Simulation summary

In$_{0.104}$Ga$_{0.896}$Se (R3m, #160), chemically disordered alloy / r2SCAN+rVV10 / cell volume per atom: 25.0 Å^3/atom
AlSb0.491As0.509 (F-43m), random alloy / r2SCAN+rVV10 / cell volume per atom: 25.7 Å^3/atom
BaMo$_{0.75}$W$_{0.25}$O$_4$ (I4$_1$/a, #88), chemically disordered alloy / r²SCAN / cell volume per atom: 16.8 Å^3/atom
Sc$_5$Ge$_{1.5}$Ga$_{1.5}$ (P6$_3$/mcm, #193), chemically disordered alloy / r²SCAN / cell volume per atom: 20.6 Å^3/atom
MnH10C8O12 (P-1, #2) / r2SCAN+U+rVV10 / cell volume per atom: 9.2 Å^3/atom [measured: volume = 9.78 Å³/atom (298 K, diffraction)]
Hf$_{0.741}$Zr$_{0.259}$Se$_2$ (P$\bar{3}$m1, #164), chemically disordered alloy / r2SCAN+rVV10 / cell volume per atom: 25.3 Å^3/atom
Zr0.75V0.25O2 (P21/c), random alloy / r²SCAN / cell volume per atom: 11.3 Å^3/atom
ordered W$_{0.875}$Mo$_{0.125}$Se$_2$ (P$\bar{6}$m2, #187) / r2SCAN+rVV10 / cell volume per atom: 20.7 Å^3/atom